We ran DFT-PBE on trigonal Ti4Nb2CN (P-3m1, trigonal) and found that its heat of formation is -0.72 eV per atom.
We ran DFT-PBEsol on 4H-SiC (P63mc, hexagonal) (initial space group P63mc, form 2) and found that its heat of formation is -0.27 eV per atom. Measurements on SiC (P63mc) find a formation enthalpy of -66.6 kJ/mol (4H).
We ran PW91 on hexagonal LaIr5 (P6/mmm, hexagonal) and found that its V/N is 18.1 A^3/atom. Experiment gives LaIr5 (P6/mmm) a volume of 17.68 Å³/atom (diffraction).
We ran DFT-PBE on SrSnS3 (Amm2) (at 3 GPa) and found that its distance from tin to the furthest atom in its first coordination sphere is 2.613 angstrom and its volume change is -5.097 %.